Rh$_{3}$Ge$_{2}$ [P$\bar{3}$m1] by DFT (PBEsol) => enthalpy of formation -0.5 eV per atom
cubic Laves phase MgCu$_{2}$ by DFT (r2SCAN) => mean atomic volume 14 Å^3/atom [observed: volume 14.42 Å³/atom (diffraction)]